Calculated properties

crystal & symmetry & case & measured & theory & average volume per atom [Å3/atom] \\
\hline
Na7Fe2O2F9 & C2/m & - & - & r2SCAN+U & 13.6 \\
Cs3NaMo2O8 & P-3m1 & - & - & r²SCAN & 20.5 \\
AuIn$_{2}$AsTe$_{2}$ & C222, orthorhombic & - & - & r2SCAN+rVV10 & 31.5 \\
K2Cd3Cl8 & R-3m & - & - & r2SCAN+rVV10 & 28.4 \\
iron oxyhydroxide & Pna2$_{1}$, orthorhombic & - & FeO(OH) (Cmc21): volume 9.31 Å³/atom (diffraction) & r²SCAN & 8.2 \\
tetragonal strontium nickel tungstate & - & - & volume 12.22 Å³/atom (diffraction) & r²SCAN & 12.2 \\
Tl$_{2}$Cd$_{3}$Te$_{4}$ & P$\bar{3}$m1, trigonal & - & - & r2SCAN+rVV10 & 33.9 \\
LaMg2FeNi8 & R-3m & - & - & r²SCAN & 13.6 \\
Rb$_{2}$KTaSe$_{4}$ & P$\bar{1}$, triclinic & - & - & r²SCAN & 38.1 \\
NiFe$_{2}$OF$_{6}$ & Cc, monoclinic & - & - & r2SCAN+U & 11.5 \\
PdRuO$_{4}$ & Cmmm, orthorhombic & - & - & r²SCAN & 10.6 \\
YCu$_{2}$BS$_{4}$ & I$\bar{4}$2m, tetragonal & - & - & r²SCAN & 16.4 \\
Zr$_{2}$Te$_{3}$Br & P2$_{1}$/m, monoclinic & - & - & r2SCAN+rVV10 & 30.5 \\
La$_{2}$Co$_{5}$C$_{3}$ & P4/mbm, tetragonal & - & - & r²SCAN & 13.8 \\
lithium metaborate & P4$_{1}$2$_{1}$2, tetragonal & - & LiBO2 (P21/c): volume 9.26 Å³/atom (diffraction) & r²SCAN & 7.2 \\
Ni$_{2}$SnSeS$_{3}$ & Amm2, orthorhombic & - & - & r²SCAN & 18.3 \\
CaCo$_{2}$O$_{4}$ & Pm, monoclinic & - & - & r2SCAN+rVV10 & 10.6 \\
ZrFe$_{6}$Ge$_{6}$ & P6/mmm, hexagonal & - & volume 13.59 Å³/atom (diffraction) & PBE & 13.8 \\
V$_{4}$IrPtB$_{4}$ & Pmmm, orthorhombic & spin-paired calculation & - & r²SCAN & 10.2 \\
Rb$_{2}$HgSe$_{2}$ & Ibam, orthorhombic & - & - & PBE & 37.2 \\
NbTeCl & R3m & - & - & r2SCAN+rVV10 & 23.6 \\
Mo$_{3}$N$_{2}$ & I4/mmm, tetragonal & - & - & PBE & 11.3 \\
Mg(BF$_{4}$)(HF$_{2}$) & Cmme, orthorhombic & - & - & r2SCAN+rVV10 & 11.8 \\
aluminum antimonide & P$\bar{3}$m1, trigonal & - & AlSb (F-43m): volume 28.86 Å³/atom (diffraction) & PBE & 30.1 \\
Pd2BiNaF8 & I422 & - & - & r2SCAN+rVV10 & 13.5 \\
YGeB & P-6m2 & - & - & r²SCAN & 15.8 \\
Rb2O & R-3m & - & Rb2O (Fm-3m): volume 25.52 Å³/atom (diffraction) & rev-vdW-DF2 & 28.8 \\
rhombohedral barium titanate & - & - & volume 12.85 Å³/atom (diffraction) & HSE06 & 12.9 \\
SrHf2O4F2 & Immm & - & - & r2SCAN+rVV10 & 12.2 \\
lithium iron(III) pyrophosphate & P2$_{1}$, monoclinic & - & volume 11.51 Å³/atom (diffraction) & r2SCAN+U & 11.7 \\
ScAgSn2 & P4/mmm & - & - & r²SCAN & 21.6 \\
stannite-type CFTSe & - & - & - & r²SCAN & 23.0 \\